a-InGaZnO (In:Ga:Zn = 5:1:6), O atom (bonded to 3 In and 1 Zn; 3.99 Å from the defect) at interstitial H (charge -1; as H on metal; nearest metals In at 1.9 Å, In at 1.9 Å, In at 2.8 Å, Zn at 3.0 Å and Zn at 3.2 Å) / DFT (r2SCAN) (remark: not checked against measurements; a learned potential made the glass; usually not the lowest form at this charge; without the cell's charged background, about 0.2 eV higher per unit of positive charge; with the core hole its sign may differ) / initial-state O 1s core-level binding energy shift relative to the O average in the defect-free film 0.62 eV / defect-induced initial-state shift in the O 1s binding energy of the same atom 0.02 eV
gas-phase dissociation MoCpCl(CO)3⁺ → MoCpCl(CO)2⁺ + CO / ωB97M-V//ωB97X-D3(BJ) (remark: not checked against measurements; far from the other functionals) / dissociation energy at 0 K 0.83 eV
gaseous SnMeEt, name: ethyl(methyl)tin / PBE0-D3(BJ)//ωB97X-D3(BJ) (remark: not checked against measurements) / vertical ionisation energy (VIE) 7.72 eV / adiabatic ionization energy 7.38 eV / vertical electron affinity EA_v 0.73 eV / AEA 0.82 eV / vertical electron detachment energy of the anion 0.85 eV
bare cubic TaN(100), distorted, intact adsorbed NH2, coverage 0.65 per nm² / r²SCAN on r²SCAN+rVV10 geometries (remark: the thin slab distorts; the surface is metastable, as it has a lower form) / adsorbate-modified work function 3.15 eV
oxygen vacancy point defect in non-crystalline In2O3, 180-atom supercell, sample 6 / DD-PBE0 (remark: a learned potential made the glass; not checked against measurements; corrected for the glass's own relaxation) / E_CBM − ε(+2/0), each charge state in its own ground-state site -0.32 eV
isolated Mg atom on free-standing monolayer h-BN with a tetravacancy (one N and its 3 neighbours removed) whose 6 rim sites are occupied by O, adsorbed state, relaxed / r²SCAN+rVV10 / Bader effective charge of Mg, positive for electron loss 0.09 e / Mg magnetic moment (Hirshfeld) 0.00 μ_B / total spin magnetic moment 0 μ_B / nearest-neighbor Mg–O distance 3.54 Å / nearest-neighbor Mg–B distance 3.82 Å
a-InGaZnO (In:Ga:Zn = 2:2:1), In atom (bonded to 6 O; 2.92 Å from the defect) at interstitial H (charge -1; as H on metal; nearest metals In at 1.8 Å, Ga at 2.7 Å, In at 2.9 Å, Ga at 3.3 Å and Ga at 3.7 Å) / HSE06 on r²SCAN geometries (remark: such values missed their lab check, which had only other elements; a learned potential made the glass; usually not the lowest form at this charge; includes a lasting rearrangement of the glass) / nuclear quadrupole interaction constant C_Q(¹¹⁵In) -300 MHz
gaseous Mo(O2CH)2, name: bis(formato)molybdenum / PBE0-D3(BJ)//ωB97X-D3(BJ) (remark: not checked against measurements) / vertical ionisation energy (VIE) 8.61 eV / adiabatic ionization energy 7.92 eV / vertical electron affinity EA_v 0.28 eV
single gas-phase pair of neutral Zr and In atoms, lowest-lying electronic state obtained / scalar-relativistic r²SCAN / energy of the highest occupied orbital at an internuclear distance of 0.7 Å -3.63 eV / energy of the highest occupied orbital at an internuclear distance of 0.8 Å -3.50 eV / energy of the highest occupied orbital at an internuclear distance of 0.9 Å -3.49 eV / energy of the highest occupied orbital at an internuclear distance of 1 Å -3.48 eV / energy of the highest occupied orbital at an internuclear distance of 1.1 Å -3.44 eV / energy of the highest occupied orbital at an internuclear distance of 1.2 Å -3.94 eV
orthorhombic TiSi (titanium silicide) (Pnma, No. 62), boron interstitial (B_i) / RPBE + defect scattering theory (remark: not checked against measurements; only the initial slope, as a whole at.% may add far less) / orientationally averaged specific residual resistivity (dilute limit) 29.5 μΩ cm per at.%
a single Co adatom on Co(0001) with Cu in a quarter of its top layer / transition-state theory on r²SCAN+rVV10 with RPBE's prefactor (remark: not checked against measurements; the added element's arrangement is assumed) / k_hop per path along the easiest direction (T = 25 °C) 29000 s⁻¹ / k_hop per path along the easiest direction (T = 100 °C) 1.2e+06 s⁻¹ / k_hop per path along the easiest direction (T = 250 °C) 7.8e+07 s⁻¹ / k_hop per path along the easiest direction (T = 400 °C) 8e+08 s⁻¹
single gas-phase pair of neutral Ni and Hf atoms, lowest electronic state found, head-on collision, vs. center-of-mass energy / scalar-relativistic PBE0 (remark: not checked against measurements; lacks spin-orbit coupling, which matters here) / closest-approach distance at 1 eV 1.696 Å / closest-approach distance at 3 eV 1.614 Å / closest-approach distance at 10 eV 1.459 Å / closest-approach distance at 30 eV 1.274 Å / closest-approach distance at 100 eV 1.049 Å
ScHCl2* + H* -> ScCl2* + H2* on Al/Sc-terminated Al3Sc (111) / r²SCAN+rVV10//rev-vdW-DF2 (remark: this method puts whole depositions too far uphill) / reaction energy at infinite separation of the adsorbed species 0.57 eV
amorphous Ga-Zn oxide (Ga:Zn = 1:5), O atom (bonded to 4 Zn; to 3 Zn without the defect; 3.90 Å from the defect) at an O vacancy (charge +2; the missing O was bonded to 1 Ga and 3 Zn; nearest metals Zn at 2.3 Å, Zn at 2.4 Å, Ga at 2.7 Å, Zn at 2.7 Å and Zn at 3.2 Å) / LAK on r²SCAN geometries (remark: such values missed their lab check; a learned potential made the glass) / C_Q(¹⁷O) -2.55 MHz
(0001) face of ruthenium with 25% of its hcp hollows filled by oxygen in a 2×2 superstructure, Cl atom (bonded to Mo, and to 2 Ru of the surface) of intact adsorbed MoOCl4, adsorbed at an areal density of 0.99/nm² / r²SCAN+rVV10 (remark: at best metastable, as a reacted form is lower) / bond distance R(Cl–Mo) 2.62 Å / shortest adsorbate–surface Cl–Ru distance 2.44 Å / longest Cl–Ru bond length to the surface 2.45 Å / vertical distance above the highest heavy atom of the adsorbate-free surface 0.9 Å
dissociative ionization of gaseous OsOF2 into OsF2 + O⁺ + 2 e⁻ by electron impact / CCSD(T)//ωB97X-D3(BJ) (remark: not checked against measurements; a large triples correction) / thermochemical threshold Eth(0 K) 19.13 eV
4H-SiC (P63mc), Hg on Si's site, on the hexagonal site of Si, net spin 2 μB at charge 0 and 1 μB at charge -1 / DFT (r2SCAN) (remark: this method missed its lab check) / trap level Et − Ev (0/-) 0.79 eV / trap depth Ec − Et (0/-) 1.82 eV
gas-phase ligand exchange Ni(CH2CHCH2)Cp + AlI3 → NiCpI + Al(CH2CHCH2)I2 / ωB97X-D3(BJ) / r(Ni–C) of the reacting bond in the first reactant 1.94 Å / BO_Mayer(Ni–C) of the reacting bond in reactant 1 1.96 / Hirshfeld charge of Ni in the first reactant 0.10 e / internuclear distance of the reacting Al–I bond in the second reactant 2.43 Å / Mayer bond index for the Al-I bond that reacts in the second reactant 1.29 / Hirshfeld charge on Al in the second reactant 0.35 e
OH-terminated amorphous Al2O3 (7.2 OH nm⁻²), MoO2Cl2 adsorbed on a full inhibitor layer of HCOOH (bound by HCOOH + OH* → CHO2* + H2O; 4.5 per nm²), cell footprint 1.11 nm² / transition-state theory on optB88-vdW//r²SCAN+rVV10 (remark: not checked against measurements; one patch of a glass that a learned potential made; the slab has a lower form; with estimated vibrations) / Arrhenius Ea for molecular desorption at 400 °C 1.04 eV / log10 of the molecular desorption rate constant in s⁻¹ at 250 °C 7.8 / log10 of the molecular desorption rate constant in s⁻¹ at 400 °C 10.1 / log10 of the molecular desorption rate constant in s⁻¹ at 550 °C 11.5
tetragonal intermetallic Zr2Ni2Sn (P4/mbm, No. 127) / DFT (PBEsol) (remark: the lattice has imaginary phonons at 295 K in one or more functionals) / lattice parameter along the a axis 7.0304 Å / c lattice constant 3.3789 Å; vs experiment: a = 7.066, c = 3.414 Å (diffraction)
gas-phase reaction Al(N(CH3)2)I2 → Al(N(CH3)2)I + I / optB88-vdW//PBE0-D3(BJ) (remark: not checked against measurements) / reaction enthalpy ΔrH at T = 298 K 318.3 kJ/mol
clean (101)-oriented anatase-type TiO2 surface, Hf atom (in Cl2Hf; bonded to 2 Cl, and to 4 O of the surface) of the adsorbed product of the step HfCl3* → HfCl2* + Cl* (earlier: HfCl4 dissociates at its bond to Cl), adsorbed at an areal density of 0.86/nm² / r²SCAN+rVV10 (remark: the product may have lower forms) / Hf-Cl bond length (min) 2.34 Å / longest Hf–Cl bond length 2.48 Å / shortest adsorbate–surface Hf–O distance 2.03 Å / longest Hf–O bond length to the surface 2.24 Å / vertical distance above the highest heavy atom of the adsorbate-free surface 0.7 Å
a-InGaZnO (In:Ga:Zn = 4:1:1), O atom (bonded to 3 In and 1 Zn; 2.58 Å from the defect) at interstitial H (charge -1; as H on metal; nearest metals In at 1.8 Å, Zn at 2.1 Å, In at 2.6 Å, Zn at 2.8 Å and In at 3.0 Å) / LAK on r²SCAN geometries (remark: such values missed their lab check; a learned potential made the glass; usually not the lowest form at this charge) / C_Q(¹⁷O) 2.19 MHz
unmodified (001) face of monoclinic-phase HfO2, etch step *HfF2 + HF(g) → *HfF2-F + H (on 1 O) (HF splitting its H-F bond; once the site has reacted with 2 HF), simulation cell with a 1.06 nm² cross-section parallel to the surface / RPBE//r²SCAN+rVV10 (remark: not checked against measurements; the surface is metastable, as it has a lower form) / initial-state adsorption energy E_ads (negative values indicate binding) -0.06 eV